First-principles data

r2SCAN predicts that tetragonal Sr2HfNbO6 (space group P4/mmm) has an atomic volume of 13.6 Å³/atom.
SevenNet-l3i5+D3(BJ) (machine-learned potential) predicts that MgZnSe2 (space group P3m1) has an arithmetic mean of the Voigt and Reuss shear moduli of 15.03 GPa, a VRH-averaged elastic modulus E of 41.23 GPa, a c11 of 73.41 GPa, a c12 of 44.87 GPa, a c13 of 38.16 GPa and a c33 of 94.98 GPa.
r2SCAN gives SnSi7 (space group Amm2) (+2% biaxial strain in the (001) plane, other dimensions held) a lowest optical-branch frequency at the BZ center (negative for an imaginary mode) of 75.70 cm⁻¹.
r2SCAN predicts that MgCo2O4 (space group Pmmn) (-3.6% biaxial strain in the (100) plane) has a lattice parameter along the a axis of 5.660 Å, a cell length b of 9.572 Å, a lattice parameter c of 4.639 Å, a volumetric mass density of 5.449 g/cm3, a mean nearest-neighbour distance of 1.888 Å and a distance from magnesium to the closest atom in its first coordination shell of 1.983 Å.
TPSS gives rhombohedral ordered GeSe0.4Te0.6 (space group R-3m) (at 1 GPa) an atomic volume of 24.7 Å³/atom.
PBEsol predicts that Al2AsPO8 (space group I-4) (+2.4% biaxial strain in the (001) plane) has a theoretical electronic band gap of 4.60 eV.
r2SCAN gives orthorhombic AlW7 (space group Cmmm) a volumetric mass density of 17.31 g/cm3, a mean nearest-neighbour distance of 2.720 Å, a lattice parameter along the a axis of 3.171 Å, a cell length b of 4.475 Å, a lattice parameter c of 17.76 Å and an average nearest-neighbor distance at the 8-coordinate Al site of 2.716 Å.
PW91 predicts that rhombohedral AgNiSbBr (space group R3m) (at 4.5 GPa) has an atomic volume of 21.0 Å³/atom.
rSCAN predicts that hexagonal ScCdGe (space group P63mc) (on the lattice of ScAuGe) has a theoretical electronic band gap of 0.00 eV.
optB88-vdW gives cubic Li3NbS4 (space group P-43m) a theoretical electronic band gap of 2.71 eV.
r2SCAN+D3(BJ) gives trigonal ScInSe3 (space group P3m1) (remark: doubtful) a hole eff. mass (directional harmonic avg.) of 0.854 m_e.
r2SCAN predicts that TaSbO5 (space group Cmcm) has a formation enthalpy of -2.08 eV atom⁻¹.
MACE-MPA-0 (machine-learned potential) predicts that monoclinic CuCd2GaTe4 (space group Cm) (remark: without LO-TO splitting) has a top zone-centre optical mode of 181 cm⁻¹.
r2SCAN+rVV10 predicts that orthorhombic AlB3N2As2 (space group Pmm2) has a theoretical electronic band gap of 0.00 eV.
PBE predicts that tetragonal La2PtO4 (space group I4/mmm) (on the lattice of La2CuO4) (remark: doubtful) has a density of states within about 0.2 eV of the Fermi energy of 0.280 states/eV per atom.
r2SCAN gives trigonal Sb2GaP2As (space group P3m1) (remark: doubtful: it relaxed to a cell whose proportions differ from the given one's by over 8%) a formation enthalpy of 0.07 eV atom⁻¹.
PBEsol predicts that rhombohedral K2Ni3SbO8 (space group R-3m) has a density of states within about 0.4 eV of the Fermi energy of 0.438 states/eV per atom, an electron spin polarization in an energy window around EF of 70.55 % and a largest local magnetic moment (spin contribution) of 0.691 μ_B.
MACE-MPA-0 (machine-learned potential) predicts that orthorhombic ordered Al0.75In0.25N (space group Pmmm) has an atomic volume of 9.7 Å³/atom.
PBEsol gives monoclinic ordered SnSe0.5Te0.5 (space group Cm) (-1.5% uniaxial strain along [001]) an E_strain of 1.192 meV atom⁻¹ and a uniaxial stress (+ tensile, − compressive) of -0.671 GPa.
PBE predicts that tetragonal HfTaC2 (space group P4/mmm) (at 5 GPa) has an atomic volume of 11.6 Å³/atom.
MS2 gives Pt (platinum) a bulk elastic modulus of 299 GPa. In the lab, it shows a bulk modulus of 278.3 GPa (298 K, isothermal).
PBE+U gives monoclinic Ca2CoCrO5 (space group Cc) a net spin moment of 0.00 μB/atom.
HSE06@PBE predicts that monoclinic LuTaO4 (lutetium tantalate) (space group P2/c) (+1.5% uniaxial strain along [100]) has a theoretical Eg (direct) of 6.376 eV.
PBE gives tetragonal Zr2N2O (space group I4/mmm) (remark: doubtful) an electron effective mass m* of 0.34 m_e.
PBEsol gives orthorhombic WNb2 (space group Fmmm) (on the lattice of WMo2) a mean nearest-neighbour distance of 2.696 Å and an average nearest-neighbor distance at the 8-coordinate Nb site of 2.726 Å.
PBE predicts that tetragonal Ca2ScVO6 (space group I4/m) (remark: doubtful: it includes the strain energy of another functional's geometry) has a formation enthalpy of -2.92 eV atom⁻¹.
PBEsol predicts that orthorhombic SiO2 (silica) (space group Pbcn) (on the lattice of GeO2) (remark: without LO-TO splitting) has a top zone-centre optical mode of 706 cm⁻¹. Experimentally, unstrained SiO2 (P42/mnm) has a highest zone-centre phonon of 966.2 cm⁻¹ (Raman).
PBEsol gives hexagonal MgCo6Si6 (space group P6/mmm) a volumetric mass density of 6.032 g/cm3, a mean nearest-neighbour distance of 2.338 Å, a lattice parameter along the a axis of 4.846 Å, a lattice parameter c of 7.398 Å and an average Si-site bond length (first coordination sphere) of 2.390 Å.
rev-vdW-DF2 predicts that orthorhombic ordered VW0.5Mo0.5Te4 (space group Pmm2) (remark: doubtful) has a density of states within about 0.4 eV of the Fermi energy of 0.542 states/eV per atom.
r2SCAN predicts that tetragonal Rb2V4O9 (space group P42/m) has a net spin moment of 0.27 μB/atom.
PBE+D3(BJ) gives monoclinic As4P3Cl3 (space group Pc) an atomic volume of 23.8 Å³/atom.
vdW-DF2 predicts that rhombohedral NiAg (space group R-3m) has a Fermi-surface average of vF of 2.872 10⁵ m/s, an arithmetic mean of the Voigt and Reuss shear moduli of 33.97 GPa, a VRH-averaged elastic modulus E of 91.26 GPa, a c11 of 163.2 GPa, a c12 of 69.39 GPa and a c13 of 63.77 GPa.